Crystal & Space group & System & experiment & Theory & Remark & Result \\
\hline
Cd2WMoO8 & P2 & +1.2% uniaxial strain along [001] & - & MACE-MPA-0 (machine-learned potential) & - & atomic volume 13.3 Å^3/atom \\
CoNi3Ge2Si2 & Pm & - & - & PET-OMat-S (machine-learned potential) & without LO-TO splitting & top zone-centre optical mode 378 1/cm \\
NaNbO3 & R3c & - & NaNbO3 (Pbcm): optical gap = 3.5 eV (at an unstated temperature, by electron energy-loss spectroscopy, on a polycrystal) & r²SCAN & - & calculated E_gap 3.33 eV \\
WMo3Te8 & Pmm2 & +1.5% shear strain between [010] and [001] & - & rev-vdW-DF2 & - & calculated E_gap 0.73 eV \\
CaFCl & P4/nmm & +1.5% biaxial strain in the (001) plane, other dimensions held & - & PBE & - & calculated E_gap 5.70 eV \\
Mg13Ni12Al4 & I-43m & - & - & PBE & - & formation energy from the elements -0.11 eV per atom \\
AgGaSeS & I212121 & - & - & LDA & - & atomic volume 22.0 Å^3/atom \\
HfTiMo2Si8 & Pm & - & - & SevenNet-l3i5 (machine-learned potential) & - & incompressibility 181 GPa \\
ThZnSe3 & Cmcm & - & - & SevenNet-l3i5 (machine-learned potential) & - & atomic volume 24.2 Å^3/atom \\
ScNbCl8 & P2 & - & - & PBE+D3(BJ) & doubtful & orientationally averaged effective hole mass (harmonic average) 2.206 m0 \\
HfSi4C3Ge2 & P3m1 & - & - & PBEsol & - & atomic volume 13.7 Å^3/atom \\
half-Heusler TiNiGe & F-43m & - & - & PBE & - & elastic stiffness constant C44 92.57 GPa \\